Computed values

Formula & Symmetry & System & Method & Volume [Å³/atom] & measured \\
\hline
ZrHf2FeN5 & Cm, no. 8 & - & DFT (r2SCAN) & 11.8 & - \\
EuCs2O2 & P-1, no. 2 & - & DFT (r2SCAN) & 30.0 & - \\
chromium diboride & I41/amd, no. 141 & - & DFT (r2SCAN) & 7.8 & CrB2 (P6/mmm): volume = 7.82 Å³/atom (diffraction) \\
WTiC2 & P63/mmc, no. 194 & - & DFT (r2SCAN) & 10.1 & - \\
Sr3LaScN4 & P21/c & - & DFT (r2SCAN) & 19.4 & - \\
RuCuSrO5 & C2/c, no. 15 & - & DFT (r2SCAN) & 12.9 & - \\
Rh3MnSb4 & P-31m, no. 162 & - & r²SCAN+rVV10 & 19.4 & - \\
Co2Mn3Ge5 & C2, no. 5 & - & DFT (r2SCAN) & 14.2 & - \\
BeB10CAs2 & Cm, no. 8 & - & r²SCAN+rVV10 & 9.2 & - \\
Y2CoVN4 & P21/c & - & DFT (r2SCAN) & 11.9 & - \\
Ni5Sc3La2 & Pmm2, no. 25 & - & DFT (r2SCAN) & 18.3 & - \\
IrSbTe4 & P21 & - & r²SCAN+rVV10 & 30.0 & - \\
SnCu3Li7Na4Te9 & C2221, no. 20 & - & HSEsol & 24.6 & - \\
IrBa3O5 & P4bm, no. 100 & - & DFT (r2SCAN) & 18.3 & - \\
TiGaSc2O5 & P2/c, no. 13 & - & r²SCAN+U & 12.9 & - \\
CaVO3F & Pmn21 & no spin & DFT (r2SCAN) & 13.4 & - \\
AlRu34O2 & R-3m, no. 166 & - & DFT (r2SCAN) & 13.1 & - \\
Sc2FeCuO5 & P63/mmc, no. 194 & - & r²SCAN+U & 12.0 & - \\
In3AsS6 & P-1 & - & r²SCAN+rVV10 & 22.1 & - \\
Ga7C & P-1, no. 2 & - & DFT (r2SCAN) & 18.2 & - \\
tetrafluoroethylene & P21/c, no. 14 & - & optB86b-vdW & 12.7 & - \\
Cs2AuBi & P42/m & - & DFT (r2SCAN) & 45.5 & - \\
TaSn & P6/mmm & - & DFT (r2SCAN) & 23.0 & - \\
CrV8Hf3 & P-4m2, no. 115 & - & DFT (r2SCAN) & 16.1 & - \\